Computed values

With MACE-MPA-0 (machine-learned potential), we obtain for LaRh₂B₂C (space group I4/mmm, tetragonal) a volume of 13.1 A^3/atom.

Calculations on Ga₂AlPBi₂ (space group I-4m2, tetragonal) with PET-MAD-S 1.6 (machine-learned potential) yield a volume of 27.8 A^3/atom.

With r²SCAN, we obtain for MgGa2Se4 (space group I-4) a volume of 25.6 A^3/atom.

Calculations on Ga₃Al₂N₄As (space group R3m, rhombohedral) with HSE yield a volume of 13.6 A^3/atom.

Calculations on Nb₂CoIr₃ (space group C2/m, monoclinic) with PET-OMat-S (machine-learned potential) yield a volume of 15.3 A^3/atom.

Calculations on ScAuAg (space group I4mm, tetragonal) (-1% strain applied along the [110] axis) with GGA-PBEsol yield a volume of 17.8 A^3/atom.

Calculations on ScAgSe₂ (space group P3m1, trigonal) with SevenNet-0 (machine-learned potential) yield a volume of 24.4 A^3/atom.

Experiment gives Zn2V2O7 (C2/m) a volume of 12.71 Å³/atom (diffraction). Calculations on α-Zn2V2O7 (space group C2/c) with r²SCAN+rVV10 yield a volume of 12.8 A^3/atom.

Calculations on antiperovskite Sr₃SnO (space group Pm-3m, cubic) with SevenNet-l3i5 (machine-learned potential) yield a volume of 27.8 A^3/atom.

With DFT-LDA, we obtain for MgY2ScAs (space group P4/mmm) a volume of 28.4 A^3/atom.

Calculations on CuCd₂InSe₄ (space group Cm, monoclinic) ((010) in-plane biaxial strain of +2%) with r²SCAN yield a volume of 27.2 A^3/atom.

With GGA-PBEsol, we obtain for In₄N₃As (space group P3m1, trigonal) (-3.6% strain applied along the [0001] axis) a volume of 17.8 A^3/atom.

With revTPSS, we obtain for ordered Zr₀.₅Ti₀.₅WSi (space group P4mm, tetragonal) a volume of 16.1 A^3/atom.

With r²SCAN, we obtain for Ti₃V₃Al₂C₄ (space group P-3m1, trigonal) a volume of 11.8 A^3/atom.

Calculations on ordered Zn₂AsI₀.₅Br₀.₅ (space group I-4, tetragonal) with vdW-DF-C09 yield a volume of 26.4 A^3/atom.

Calculations on Cu2ZnGeS2Te2 (space group Fmm2) (at 4 GPa) with AM05 yield a volume of 21.1 A^3/atom.

Calculations on BaSrAgZn (space group R3m) with r²SCAN yield a volume of 38.1 A^3/atom.

Calculations on SrPbSO6 (space group P312) with r²SCAN yield a volume of 13.4 A^3/atom.

With AM05, we obtain for wurtzite Si₀.₅Ge₀.₅ (space group P6₃mc, hexagonal) (at a pressure of 2 GPa) a volume of 21.2 A^3/atom.

Calculations on RhCu (space group P4mm, tetragonal) with GGA-PBEsol yield a volume of 12.6 A^3/atom.

With GGA-PBEsol, we obtain for ordered Sc₀.₅In₀.₂₅Al₀.₂₅N (space group Cmmm, orthorhombic) ((100) in-plane biaxial strain of -2%) a volume of 10.5 A^3/atom.

Calculations on HfIr₂Ga (space group I4/mmm, tetragonal) ((001) in-plane biaxial strain of -1.6%) with HSE03+SOC yield a volume of 15.3 A^3/atom.

Calculations on Al6BAs7 (space group R3m) with GFN1-xTB (tight binding) yield a volume of 20.5 A^3/atom.

With r²SCAN+D3(BJ), we obtain for LaYCu₂O₆ (space group R32, rhombohedral) a volume of 11.0 A^3/atom.